* a regular O atom near the interface of amorphous SiO2 on amorphous InGaZnO4, 0.8 Å into the amorphous InGaZnO4 from interface 1, total charge +1, reaction: O-H → H on another O, sought towards the channel's middle: HISS (remark: one path at one site in one model; may include a change elsewhere in the stack; not checked against measurements) forward barrier height 1.27 eV, Ea,rev 0.41 eV, energy change of the reaction (products minus reactants) 0.87 eV
* Ni(cyclo[C(CHCH3)CHCHCHCH]) adsorbed on Si-terminated NiSi2(111): rev-vdW-DF2 (remark: this method missed its lab check; a bond is so stretched that an adsorbate may be little more than its pieces) ΔEf (vs. Ni(s), CH4(g), H2(g)) 5.74 eV
* amorphous In-Zn mixed oxide with a molar In-to-Zn ratio of 1:5, O atom (bonded to 2 In and 2 Zn; 2.71 Å from the defect) at interstitial H (charge -1; as a hydroxyl; nearest metals Zn at 2.3 Å, Zn at 2.4 Å, Zn at 2.4 Å, Zn at 2.5 Å and In at 2.8 Å): HSE06 on r²SCAN geometries (remark: such values missed their lab check; a learned potential made the glass; it may ionize in a larger cell; metals trap two of the electrons, and in HSE06 such forms are almost never as stable as charge +1) C_Q (e²qQ/h) of ¹⁷O -2.00 MHz
* the gas-phase dissociative ionization e⁻ + TiCl3(NMe2) → TiCl2(NMe2)⁺ + Cl + 2 e⁻: r²SCAN-D4//ωB97X-D3(BJ) (remark: not checked against measurements) thermodynamic threshold energy at 0 K 11.75 eV
* amorphous Al2O3 with 7.2 OH per nm², reaction O-H* + MoO2Cl2 → O-MoO2Cl* + HCl at a full inhibitor layer of tris(dimethylamino)(methyl)silane (bound by SiMe(NMe2)3 + H* → SiC5H15N2* + C2H7N; 1.8 per nm²), less one molecule per cell,, 1.11 nm² cell, gas at 10 Pa: transition-state theory on optB88-vdW//r²SCAN+rVV10 (remark: not checked against measurements; one patch of a glass that a learned potential made; other bonds change too; the slab has a lower form; with estimated vibrations) activation energy for reaction out of the adsorbed state from the Arrhenius equation at 400 °C 0.42 eV, log k (base 10, k in s⁻¹) for the surface reaction from the adsorbed state at 400 °C 10.0, base-10 logarithm of the reverse rate coefficient in s⁻¹ at 400 °C 8.5, Ea for desorption of the gaseous product (Arrhenius, 400 °C) 0.78 eV, base-10 logarithm of the product desorption rate constant in s⁻¹ at 400 °C 9.8, log10 of the probability of reaction per gas-surface collision at 400 °C 0.0
* amorphous InGaZnO4 of low density (5.24 g/cm³), O atom (neighbours Ga at 1.96 Å (which has 5 O), In at 2.07 Å (5 O), In at 2.08 Å (4 O); 3.39 Å from the defect) at an O vacancy (charge +1; the missing O was bonded to 2 In and 1 Ga; nearest metals In at 1.9 Å, In at 2.0 Å, Ga at 2.1 Å, Ga at 2.9 Å and In at 3.5 Å): LAK on r²SCAN geometries (remark: a learned potential made the glass; this form is never the stable one in HSE06) local s spin magnetization inside the PAW sphere 0.007 electrons, p component of the local spin magnetization in the PAW sphere 0.061 electrons
* bare Ru(0001) slab, HfI4 adsorbed on a full inhibitor layer of butanal (bound by butanal → C4H7O* + ½ H2; 3.8 per nm²), less one molecule per cell,, 1.57 nm² of surface per supercell: r²SCAN+rVV10 (remark: not checked against measurements) molecular E_ads, negative for exothermic adsorption -2.57 eV
* wurtzite-type ZnO(10-10), clean surface, ligand transfer O* + SiF4 → O-SiF3* + F*, which hands F to a top Zn atom (originally bonded to 3 O), periodic surface cell, 1.34 nm² in area: r²SCAN+rVV10 ZPE correction to E_ads before reaction 0.03 eV, ΔE_ZPE for the reaction, from isolated reactants to product 0.01 eV
* cleavage of the Ga-O bond in Ga(OH)2(H2O)-OSi(OH)3 (a model cluster for Ga silicate) by aqueous HCl, reactants plus 3 explicit H2O, preformed etchant complex conc. 1 M, incoming group attaches to the metal first: PBE0-D3(BJ)/SMD//B3LYP-D4 (remark: this method missed its lab check; the change with temperature is unreliable; the metal has fewer neighbors than in many solids, so may react far more easily than its film; the metal may hold too few waters; ωB97M-V's barriers on metals are below measured ones; forms with a further bridge, which can be much lower, were left out) per-bond log10 TST rate (rate in s⁻¹) for 1 M preassociated etchant at T = 80 °C 7.8
* Ca/Nb co-doped tetragonal ZrO2 (P42/nmc) with 3.12% Ca and 6.25% Nb on the cation sites, stress-free, Zr29Nb2CaO64 SQS supercell, one configuration: r²SCAN+rVV10 (remark: not checked against measurements) average ion-clamped dielectric constant ε∞ 5.13
* Co2 adsorbed on CH3-terminated α-cristobalite SiO2(101) (4.9 Si-CH3/nm²), lowest total energy among the structures sampled, no cluster-surface reaction: rev-vdW-DF2 (remark: the same calculation in r2SCAN+rVV10 missed its lab check; rests on an intact structure that is metastable against reacting with the surface; a cluster changed between flat and heaped in this method) energy gain per atom on clustering of isolated adatoms (positive if clustering is favorable) 1.35 eV, single-atom removal energy, referenced to an isolated adatom on the surface 2.71 eV, E_f/atom, referenced to the bulk metal 3.48 eV, average binding energy per atom of the supported cluster, free-atom reference (positive = bound) 1.69 eV
* O_i in amorphous In2O3, at a site where it rests at charge 0 as a peroxide ion, with O bonded to In at 2.20 Å, In at 2.49 Å, In at 2.58 Å, In at 2.65 Å, and O bonded to In at 2.21 Å, In at 2.27 Å, In at 2.31 Å: DFT-HSE06 (remark: a learned potential made the glass; not checked against measurements, and a related check on crystals missed; the RPA puts such levels lower in energy; one site in one model) transition level ε(−2/0) measured down from the CBM 0.04 eV
* breakdown of CH3CH already adsorbed on Al/Ir-terminated IrAl(110) into CH3* and CH*: RPBE//rev-vdW-DF2 (remark: not checked against measurements) reaction energy with each species adsorbed separately 0.33 eV
* gaseous AlH(NMe2)2⁺, doublet, cation of: bis(dimethylamido)hydridoaluminium: ωB97X-D3(BJ) r(Al-H) (center to ligand) 1.558 Å, minimum center–ligand bond length r(Al–N) 1.737 Å, largest Al–N separation between centre and ligand 1.934 Å, θ_min(H–Al–N) 111 °, largest H–Al–N bond angle 134 °, ∠N–Al–N 114 °
* Pd7P3 in R-3, #148, at the r2SCAN equilibrium geometry: LAK + Boltzmann transport with a constant mean free path (remark: not checked against measurements) [ρ(B) − ρ(0)]/ρ(0) (orbital, B ⊥ J, mean of three axes, Bλ = 100 T nm) 3.3 %, [ρ(B) − ρ(0)]/ρ(0) (orbital, B ⊥ J, mean of three axes, Bλ = 1000 T nm) 74 %, longitudinal orbital MR (three-axis average, field × mean free path = 100 T nm) 2.0 %, longitudinal orbital MR (three-axis average, field × mean free path = 1000 T nm) 32 %
* gas-phase reaction AlH2(dmap) → AlH2(CH3N(CH2)CH3) + CH3CHO, dmap: 1-dimethylamino-2-propoxide: transition-state theory on PBE0-D3(BJ) with Lindemann falloff (remark: the same calculation in ωB97M-V missed its lab check on main-group rates; the saddle lies below the separated products) log₁₀ of the unimolecular rate constant k_uni (s⁻¹) at 300 °C in 100 Pa of N2 -8.2
* Mo adatom on a freestanding 2H-MoTe2 monolayer: rev-vdW-DF2 (remark: the same atoms are lower as another defect; not checked against measurements) binding energy of the free neutral atom to the sheet (positive if bound) 1.20 eV
* cubic ZnSe: PBEsol (partly with r²SCAN force constants) + Boltzmann transport (3- and 4-phonon and isotope scattering) (remark: only informally compared with measurements) thermal conductivity (lattice part, 200 K) 29.6 W/(m·K), thermal conductivity (lattice part, 300 K) 18.2 W/(m·K), thermal conductivity (lattice part, 400 K) 12.8 W/(m·K), thermal conductivity (lattice part, 600 K) 7.71 W/(m·K) [experiment: thermal conductivity 19 W/(m K) (300 K)]
* oxygen interstitial close to the amorphous HfO2/amorphous In3GaZn2O8 interface, a-HfO2 side, 5.9 Å from interface 1, nearest neighbors 2 Hf and 1 O (q = +2), 3 Hf (q = -2): DFT-HSE06 (remark: one site in one model; the glass itself may hold the carrier; includes a wider rearrangement of the stack; the defect moves or rebonds away from this site; not converged with the cell's size; this method missed its lab check) (0/-2) charge transition level above the VBM of amorphous HfO2 1.94 eV, CTL (0/-2) depth below the a-HfO2 CBM 3.61 eV
* amorphous In-Ga-Zn oxide (In:Ga:Zn = 2:1:3), O atom (bonded to 3 In and 1 Zn at 2.06 to 2.43 Å), defect-free, quenched sample 1: HSE06 on r²SCAN geometries (remark: such values missed their lab check; a learned potential made the glass) C_Q (e²qQ/h) of ¹⁷O 5.39 MHz
* monoclinic HfO2 in P21/c, S on O's site, charge -1, spin 1/2, on the O site with 3 Hf at a mean 2.08 Å, about C1 symmetry, nucleus: Hf with 7 O at 2.05 to 2.26 Å, 5.58 Å from the atom with the most spin: DFT-HSE06 (remark: hardly checked against measurements for such a metal; the orbital term is left out, and may be large; the isotropic part lacks core polarization) isotropic hyperfine coupling constant of ¹⁷⁷Hf 12.4 MHz, axial part (A∥ − A_iso)/2 of the ¹⁷⁷Hf hyperfine tensor -0.31 MHz
* dissociation of gas-phase ZrCl(OH)2⁺ into Zr(OH)2⁺ and Cl: ωB97M-V//ωB97X-D3(BJ) (remark: not checked against measurements) reaction energy for dissociation at 0 K 4.69 eV
* BN in F-43m, interstitial H, charge 0, spin 1/2, about C3v symmetry, nucleus: N with 4 B at 1.55 to 1.56 Å, 3.66 Å from the atom with the most spin, mean of 3 alike: PBEsol on HSE06 geometries ¹⁴N isotropic hyperfine coupling constant 11.0 MHz, b(¹⁴N) in A∥ = a + 2b 0.42 MHz, ¹⁴N nuclear quadrupole coupling constant -0.21 MHz, site spin magnetisation (Voronoi-cell integration) 0.010 electrons
* CrB-type HfAl, geometry optimized at the r²SCAN level, axis convention a < c < b: HSE06 + Boltzmann transport with a constant relaxation time (remark: the same calculation in r2SCAN missed its lab check on Hall coefficients for a constant mean free path; so anisotropic that a polycrystal's value can lie far from the mean) initial slope dρ_H/dB of the ordinary Hall resistivity for B ∥ a at 295 K (negative if electron-like) 11.6 ×10⁻¹⁰ m³/C, ordinary low-field Hall coefficient RH for B ∥ b at 295 K (negative for electrons) 0.716 ×10⁻¹⁰ m³/C, normal Hall coefficient at 295 K in a weak magnetic field parallel to c (negative for n-type conduction) 1.03 ×10⁻¹⁰ m³/C, directional mean of the ordinary Hall coefficient for ωcτ ≪ 1 at 295 K (RH < 0 for electrons) 4.44 ×10⁻¹⁰ m³/C
* PH3* → PH2* + H* on Al/Co-terminated CoAl(110): rev-vdW-DF2 (remark: the saddle is mainly another motion than the bond's breaking) d(P–H) at the transition state for the bond being cleaved 1.44 Å, absolute value of the transition-state imaginary frequency, frozen slab 83 cm^-1, net adsorbate charge at the transition state from Bader analysis -0.01 e, change in forward activation energy on including zero-point energy -0.02 eV
* Ti-doped m-HfO2 (P21/c), 9.38 cat% Ti, stress-free, Hf29Ti3O64 SQS supercell, one configuration: DFT-r2SCAN (remark: not checked against measurements) average ion-clamped dielectric constant ε∞ 4.73
* substitutional La on the Hf site with a paired O vacancy at the 180° domain boundary on the (010) plane in polar Pca2₁ HfO2, Pbca-type DW (tetragonal-mode reversal, no polar-layer shift), charge state +1, complex at (0, 0, 0) and (0.25, -0.25, -0.25) of the nonpolar parent, 3-coordinate O site, 53 Å² of DW per complex, DW migration with O crossing the cation plane: r²SCAN on r²SCAN+rVV10 geometries (remark: not checked against measurements; the defect partly reverses its neighbours; the defect changes its form as the wall passes; a layer can be half reversed, so the wall's places are only nominal; the defect's form is only metastable; a lower path may be missing; a lower form on the path isn't counted; a well on the path isn't counted; uncorrected for its images' field, which can attract the wall) Ea for the wall step through the defect, easier direction 1.094 eV, energy barrier for the DW to step through the point defect, hard direction of motion 1.271 eV
* bare TiN(100), hexafluoroacetylacetone (enol) adsorbed, 1.16 nm² cell, gas at 10 Pa: transition-state theory on optB88-vdW//r²SCAN+rVV10 (remark: not checked against measurements) log10 of the equilibrium fractional coverage of the molecular (non-dissociated) precursor state at 250 °C, ignoring its reactions 0.0
* bare TiN(100) versus amorphous SiO2 with 4.1 OH per nm², initial uptake of HfCl4 after the inhibitor butylphosphonic acid (100 Pa; a full layer wherever it stays), precursor gas at 10 Pa: transition-state theory on rev-vdW-DF2//r²SCAN+rVV10 (no better than guessing on published processes) (remark: this method missed its lab check on sticking probabilities; first steps on ideal surfaces, not a film's selectivity; one patch of a glass that a learned potential made; the slab has a lower form; this approach missed its lab check on selectivity; uptake on SiO2 may be too high; uptake on TiN(100) may be too low) log₁₀ of the uptake selectivity ratio, TiN(100) over SiO2, at 150 °C -63.6, log₁₀ of the uptake selectivity ratio, TiN(100) over SiO2, at 250 °C -52.4, log₁₀ of the uptake selectivity ratio, TiN(100) over SiO2, at 350 °C -44.7
* a-InGaZnO (In:Ga:Zn = 1:4:1), O atom (neighbours Ga at 1.83 Å (which has 4 O), Zn at 1.95 Å (4 O), Ga at 1.96 Å (3 O); 2.96 Å from the defect) at an O vacancy holding one H (charge -1; as H on metal; the missing O was bonded to 1 In and 2 Ga; nearest metals Ga at 1.5 Å, In at 1.6 Å, Ga at 2.3 Å, Ga at 3.3 Å and Zn at 3.6 Å): LAK ΔSCF on r²SCAN geometries (remark: not checked against measurements; a learned potential made the glass; metals trap two of the electrons, and in HSE06 such forms are almost never as stable as charge +1; without the cell's charged background, about 0.2 eV higher per unit of positive charge) O 1s BE shift vs. mean O BE of the defect-free film 0.27 eV
* amorphous In-Ga oxide (In:Ga = 1:5), Ga atom (neighbours O at 1.81, 1.85, 1.87 and 1.89 Å; nearest metal Ga at 3.10 Å; 4.29 Å from the defect) at an O vacancy (charge +1; the missing O was bonded to 4 Ga; nearest metals Ga at 1.9 Å, Ga at 2.1 Å, Ga at 2.4 Å, Ga at 2.4 Å and Ga at 3.2 Å): LAK on r²SCAN geometries (remark: a learned potential made the glass; this form is never the stable one in HSE06) local s spin magnetization inside the PAW sphere 0.005 electrons, p component of the local spin magnetization in the PAW sphere 0.004 electrons, d spin density integrated over the atom's PAW sphere 0.001 electrons
* wurtzite AlN in P63mc, interstitial O, charge 0, Cs symmetry, local vibrational mode: the only one: DFT-r2SCAN Δω_harm (¹⁶O → ¹⁸O at the defect O) -35.1 cm^-1, harmonic ¹⁴N → ¹⁵N isotope shift for an N atom 1.47 Å from the defect O atom -11.1 cm^-1